AM05 run on YGaV2O8 (space group I-4, tetragonal) finished: mean atomic volume = 10.8 A^3/atom
PBEsol run on In6GaSbAs6 (space group R3m, rhombohedral) finished: mean atomic volume = 28.2 A^3/atom
r2SCAN run on Mn3Pb (space group P4mm) finished: mean atomic volume = 17.9 A^3/atom
r2SCAN run on GaAl4Sb5 (space group I-4) finished: mean atomic volume = 29.3 A^3/atom
PET-MAD-S 1.6 (machine-learned potential) run on Ga2Al3BN2As4 (space group Cm) finished: mean atomic volume = 17.3 A^3/atom
OFR2 run on Zn2SiO4 (space group Fd-3m) finished: mean atomic volume = 9.7 A^3/atom [lab value: Zn2SiO4 (R-3): volume = 12.46 Å³/atom (diffraction)]
MACE-MPA-0 (machine-learned potential) run on ordered Ti0.5Zr0.5Cu (space group P4mm, tetragonal) finished: mean atomic volume = 16.0 A^3/atom
HSE06 run on Y4Se3S3 (space group Pmc21) finished: mean atomic volume = 23.1 A^3/atom
MS2 run on MgTlInZnF6 (space group F-43m) finished: mean atomic volume = 13.7 A^3/atom
PBEsol run on ZrNbVN3 (space group P-3m1) finished: mean atomic volume = 10.2 A^3/atom
PET-MAD-S 1.6 (machine-learned potential) run on TaTiB4 (space group P6/mmm) finished: mean atomic volume = 8.8 A^3/atom
LDA run on Mo4STe7 (space group P3m1), -2% uniaxial strain along [0001] finished: mean atomic volume = 22.4 A^3/atom
r2SCAN run on Cu2In (space group Cmcm, orthorhombic), biaxially strained by +1.5% in the (001) plane finished: mean atomic volume = 15.2 A^3/atom
PET-OMAD-S (machine-learned potential) run on palladium sulfide (space group P4_2/mmc, tetragonal) finished: mean atomic volume = 18.3 A^3/atom [lab value: PdS (P42/m): volume = 17.08 Å³/atom (diffraction)]
MS2 run on ordered NaCd0.5Zn0.5P (space group P-6m2, hexagonal) finished: mean atomic volume = 21.3 A^3/atom
GFN1-xTB (tight binding) run on B7NAs6 (space group R3, rhombohedral) finished: mean atomic volume = 11.8 A^3/atom
MS1 run on W2MoB2 (space group P4/mbm, tetragonal) finished: mean atomic volume = 11.4 A^3/atom
r2SCAN run on ordered Mg0.4Cd0.6Se (space group I-4m2, tetragonal) finished: mean atomic volume = 27.8 A^3/atom
HSE06 run on zinc blende cadmium telluride finished: mean atomic volume = 35.3 A^3/atom [lab value: volume = 34.01 Å³/atom (diffraction)]
LDA run on CoNiSn2 (space group P-3m1) finished: mean atomic volume = 16.0 A^3/atom
SevenNet-0 (machine-learned potential) run on CrNi5 (space group F-43m, cubic) (remark: not the ground state) finished: mean atomic volume = 11.6 A^3/atom
PBEsol run on SbAsN6 (space group R3, rhombohedral), uniaxial strain ε = +1.5% along [11-20] finished: mean atomic volume = 11.8 A^3/atom
HSE06 run on MnCoZn4 (space group P4/mmm, tetragonal) (remark: doubtful) finished: mean atomic volume = 14.4 A^3/atom
HSE06 run on MgIr3 (space group Imm2, orthorhombic), biaxially strained by -0.75% in the (001) plane finished: mean atomic volume = 14.1 A^3/atom
PET-MAD-S 1.6 (machine-learned potential) run on ordered AlAs0.2Sb0.8 (space group R3m, rhombohedral) finished: mean atomic volume = 28.2 A^3/atom
LDA run on SrCaHf2O6 (space group Imm2) finished: mean atomic volume = 12.7 A^3/atom
PBEsol run on BaSr3O4 (space group Pm-3m) finished: mean atomic volume = 18.0 A^3/atom
EAM (force field) run on Ti4TaCo3 (space group P4/mmm, tetragonal) finished: mean atomic volume = 15.1 A^3/atom
GAM run on Sc4YN5 (space group I4/m, tetragonal) finished: mean atomic volume = 12.4 A^3/atom
PBEsol run on Mg4Cu2In (space group R-3m) finished: mean atomic volume = 18.4 A^3/atom
PBEsol run on TaNb3V4Al4 (space group Pmm2), -0.5% biaxial strain in the (001) plane finished: mean atomic volume = 15.1 A^3/atom
PBEsol run on ordered Mg0.5Cd0.25Hg0.25S0.5Se0.5 (space group Pmm2, orthorhombic), biaxially strained by +1.5% in the (010) plane finished: mean atomic volume = 25.8 A^3/atom